Simulation summary

compound, symmetry, case, method, remark, result, observed
orthorhombic Cl₆GeZn₂, "Pna2₁, No. 33", -, HSE06, -, net magnetic moment μ 0.00 μ_B/atom, -
Sc5As4Te, Immm, (010) surface, r²SCAN, -, vacuum work function 3.79 eV, -
rhombohedral S₃SeZn₄, "R3m, No. 160", -, HSE06, -, net magnetic moment μ 0.00 μ_B/atom, -
rhombohedral zinc tantalate, "R3, No. 146", -, HSEsol, -, high-frequency dielectric constant ε∞ 4.60; minimum optical phonon frequency at q = 0 110 cm⁻¹; maximum zone-center phonon frequency with LO-TO splitting 986 cm⁻¹, -
Co4PtGa5, P4/m, -, r²SCAN, -, bulk modulus K 183 GPa, -
orthorhombic AlAsGe₂Si₂, "Pmn2₁, No. 31", -, HSE06, -, calculated energy band gap 1.18 eV, -
rhombohedral As₂MoZn, "R3m, No. 160", (011̄5) surface plane, r²SCAN, perhaps lowered by a distortion, surface energy per unit area 0.96 J m⁻², -
Mg3SeS2, Cc, -, HSE06, -, ΔHf -1.51 eV per atom, -
Ag2CdGeTe4, Pc, -, HSE06, -, calculated direct gap Eg^dir 0.92 eV, -
monoclinic Ga₃InN₄, "Cm, No. 8", -, Boltzmann equation in the hybrid HSE06, -, "κC/(κP + κC) at 300 K (phonon BTE, HSE06) 0.00 %; κph anisotropy ratio (max/min, 300 K, HSE06-BTE) 1.38; HSE06-BTE phonon thermal conductivity at 300 K, minimised over all directions 72.19 W m-1 K-1; average fractional linewidth Γ/ω at T = 300 K from the HSE06 phonon BTE 0.30 %; average lattice thermal conductivity at 300 K (HSE06) 84.0 W m-1 K-1", "In0.25Ga0.75N (alloy, P63mc): thermal conductivity = 2.8 W/(m K) (film, 608 nm, 295 K, time-domain thermoreflectance)"
cubic Ge₁₀Se₃, "Im3̄, No. 204", -, "r²SCAN+rVV10, harmonic", -, "r2SCAN-calculated lowest optical vibrational frequency at Γ (minus sign for imaginary modes) 63 cm⁻¹; highest zone-centre mode frequency from r²SCAN, neglecting LO–TO splitting 307 cm⁻¹; minimum r2SCAN phonon frequency at cell-doubling zone-boundary points (negative if imaginary) 50 cm⁻¹; frequency of the leading phonon instability in r²SCAN (negative, 0 if no mode is unstable) 0 cm⁻¹; r²SCAN maximum phonon frequency ω_max 307 cm⁻¹; mode-averaged phonon frequency ω_avg from the r2SCAN meta-GGA 178 cm⁻¹", -
CsLiGa2S2Cl4, P1, -, HSE06, -, calculated direct gap Eg^dir 4.84 eV; calculated electronic band gap Eg with SOC included 4.74 eV; theoretical density 2.85 g/cm^3; E_hull (compound itself excluded from the hull) 25 meV atom⁻¹, -
tetragonal BaCd₄Mg₂, "I4/mmm, No. 139", -, r²SCAN, -, ratio of the second-largest to the largest principal plasma energy 0.89; solar absorptance of a flat surface 29 %; visible light transmission (VLT) at 10 nm film thickness 19 %; LSPR quality factor −ε′/ε″ (λ = 350 nm) 1.86; reflectivity at 350 nm 76 %; reflectivity difference ΔR between polarisations at λ = 350 nm 4 points, -
rhombohedral AgCl₂Li, "R3̄m, No. 166", -, HSE06, -, calculated direct gap Eg^dir 4.57 eV, -
trigonal Ga₂N₄ZnZr, "P3m1, No. 156", -, r²SCAN, -, theoretical density 6.17 g/cm^3; E_hull (compound itself excluded from the hull) 17 meV atom⁻¹; cohesion energy 4.87 eV per atom, -
monoclinic C₂HfTa₃, "Pm, No. 6", -, r²SCAN, -, ΔHf -0.63 eV per atom, -
tetragonal Ag₃In₄LiTe₈, "P4̄, No. 81", -, r²SCAN, -, bulk modulus K 37 GPa, -
cubic In₃S₄Si, "I4̄3m, No. 217", -, r²SCAN, -, theoretical density 4.38 g/cm^3; E_hull (compound itself excluded from the hull) 208 meV atom⁻¹; cohesion energy 3.42 eV per atom; density of states at the Fermi level 0.36 per eV per atom, -
cubic BCaNi₃, "Pm3̄m, No. 221", (100) surface plane, r²SCAN, -, surface energy per unit area 1.54 J m⁻², -
monoclinic Al₆Ba₃O₁₆Si₂, "C2, No. 5", -, HSE06, -, calculated direct gap Eg^dir 6.10 eV; calculated electronic band gap Eg with SOC included 5.96 eV, -
cubic Ag₃TaTe₄, "P4̄3m, No. 215", "temperature: 900, bands: hse06, carriers: electrons, doping: 19", "AMSET without the carriers' screening of phonons (r²SCAN's bands fitted to HSE06's, with spin-orbit coupling)", -, "AMSET-predicted Seebeck coefficient α at 900 K for 10¹⁹ cm⁻³ electron doping -540 uV/K; AMSET-calculated power factor (PF) at 900 K, maximised over electron concentration 11.4 μW/(cm K²); AMSET-calculated best-axis power factor (PF) at 900 K, maximized over electron concentration 11.4 μW/(cm K²); n-type power factor anisotropy at 900 K (AMSET, best-axis peak over worst-axis value at the same doping) 1.0; maximum n-type thermoelectric figure of merit at 900 K for an assumed κL 0.84", -
Ge2SeS, Pmc21, temperature: 300, "derived from AMSET without the carriers' screening of phonons (r²SCAN's bands fitted to HSE06's, with spin-orbit coupling), and from the phonons' Boltzmann equation (r²SCAN+rVV10)", -, p-type zT_max at 600 K with κ_lat extrapolated from 300 K 0.27, -
hexagonal AcAl₃Cu₂, "P6/mmm, No. 191", -, r²SCAN, -, modulus of rigidity (G) 53 GPa; Young modulus 134 GPa, -
Na16In4GeTe12, I23, -, HSE06, -, εs 13.9, -